Computed values

Calculations on NbRb₃Te₄ (I-42m) with MACE-MPA-0+D3(BJ) (machine-learned potential) (remark: without LO-TO splitting) yield a maximum zone-center phonon frequency (no LO-TO splitting) of 244 cm^-1.
With PET-OMat-S (machine-learned potential), we obtain for CoRuNbTi (P4mm) (remark: without LO-TO splitting) a maximum zone-center phonon frequency (no LO-TO splitting) of 296 cm^-1.
With DFT (PBE), we obtain for rhombohedral Al₄C₃ (R-3m) ((0001)-plane biaxial strain: -1.5%) (remark: without LO-TO splitting) a maximum zone-center phonon frequency (no LO-TO splitting) of 842 cm^-1. Experimentally, Al4C3 (R-3m) has a highest zone-centre phonon of 864 cm⁻¹ (the highest of six Raman-active modes, at room temperature, by Raman spectroscopy, on a powder).
With revPBE, we obtain for rock-salt VC (remark: without LO-TO splitting) a maximum zone-center phonon frequency (no LO-TO splitting) of 530 cm^-1.
With PET-OMAD-S (machine-learned potential), we obtain for Sn₆Re₆Lu (P6/mmm) (remark: without LO-TO splitting) a maximum zone-center phonon frequency (no LO-TO splitting) of 228 cm^-1.
Calculations on Au₂PdPt (P2/m) with EAM (force field) (remark: without LO-TO splitting) yield a maximum zone-center phonon frequency (no LO-TO splitting) of 171 cm^-1.
Calculations on NaH (Fm-3m) with DFT (PBEsol) (remark: doubtful; without LO-TO splitting) yield a maximum zone-center phonon frequency (no LO-TO splitting) of 522 cm^-1. As measured, it has a highest zone-centre phonon of 500.3 cm⁻¹ (powder, zone-centre TO phonon).
Calculations on LaSc2S4Br (P4/mmm) (+4.5% shear strain between [001] and [100]) with r2SCAN meta-GGA (remark: without LO-TO splitting) yield a maximum zone-center phonon frequency (no LO-TO splitting) of 308 cm^-1.
Calculations on Al₂NaKTe₄ (I422) (uniaxial strain ∥ [001]: +3%, transverse dimensions constant) with DFT (PBEsol) (remark: without LO-TO splitting) yield a maximum zone-center phonon frequency (no LO-TO splitting) of 326 cm^-1.
Calculations on InGaAsSb (Pmm2) with MACE-MPA-0 (machine-learned potential) (remark: without LO-TO splitting) yield a maximum zone-center phonon frequency (no LO-TO splitting) of 212 cm^-1.
Calculations on spinel ZnIn2O4 (Fd-3m) with r²SCAN+D4 (remark: without LO-TO splitting) yield a maximum zone-center phonon frequency (no LO-TO splitting) of 602 cm^-1.
Calculations on hexagonal FeMnP with PET-OMat-S (machine-learned potential) (remark: without LO-TO splitting) yield a maximum zone-center phonon frequency (no LO-TO splitting) of 442 cm^-1.
With r2SCAN meta-GGA, we obtain for AlNbN₂ (P-3m1) (remark: without LO-TO splitting) a maximum zone-center phonon frequency (no LO-TO splitting) of 719 cm^-1.
With DFT-LDA, we obtain for TiGeC2 (P63mc) (-0.8% biaxial strain in the (0001) plane) (remark: without LO-TO splitting) a maximum zone-center phonon frequency (no LO-TO splitting) of 772 cm^-1.
With vdW-DF, we obtain for Rh₂S₃ (R-3c) (at 1.5 GPa) (remark: without LO-TO splitting) a maximum zone-center phonon frequency (no LO-TO splitting) of 398 cm^-1.
With PBE+D3(BJ), we obtain for InS (P-6m2) (remark: without LO-TO splitting) a maximum zone-center phonon frequency (no LO-TO splitting) of 289 cm^-1. When InS (Pnnm) is measured, the highest zone-centre phonon is 317.6 cm⁻¹ (single crystal, 300 K, Raman scattering).
With r2SCAN meta-GGA, we obtain for CdPdLi₂ (Fm-3m) (remark: without LO-TO splitting) a maximum zone-center phonon frequency (no LO-TO splitting) of 400 cm^-1.
With PBE+D3(BJ), we obtain for zinc-blende CdTe (F-43m) (+2.4% biaxial strain in the (001) plane) (remark: without LO-TO splitting) a maximum zone-center phonon frequency (no LO-TO splitting) of 144 cm^-1. When unstrained CdTe (F-43m) is measured, the highest zone-centre phonon is 141 cm⁻¹ (Raman scattering).
Calculations on InAl₃P₄ (P-43m) with GFN1-xTB (tight binding) (remark: without LO-TO splitting) yield a maximum zone-center phonon frequency (no LO-TO splitting) of 361 cm^-1.
With DFT (PBEsol), we obtain for Al₂YLaO₆ (Imm2) (remark: without LO-TO splitting) a maximum zone-center phonon frequency (no LO-TO splitting) of 750 cm^-1.
With PET-OMat-S (machine-learned potential), we obtain for GaInP₂ (P3m1) (remark: without LO-TO splitting) a maximum zone-center phonon frequency (no LO-TO splitting) of 340 cm^-1. Measurements on GaInP2 (alloy, F-43m) find a highest zone-centre phonon of 372 cm⁻¹ (infrared transmission).
Calculations on BiBaO₂Cl (Cmcm) ((001)-plane biaxial strain: -1%) with PET-OMat-S (machine-learned potential) (remark: without LO-TO splitting) yield a maximum zone-center phonon frequency (no LO-TO splitting) of 545 cm^-1.
With MACE-MPA-0 (machine-learned potential), we obtain for Ni₂RuSi₆ (P-3m1) (remark: without LO-TO splitting) a maximum zone-center phonon frequency (no LO-TO splitting) of 327 cm^-1.
Calculations on Co₁₁Nb₅ (P4mm) with MACE-MPA-0 (machine-learned potential) (remark: without LO-TO splitting) yield a maximum zone-center phonon frequency (no LO-TO splitting) of 293 cm^-1.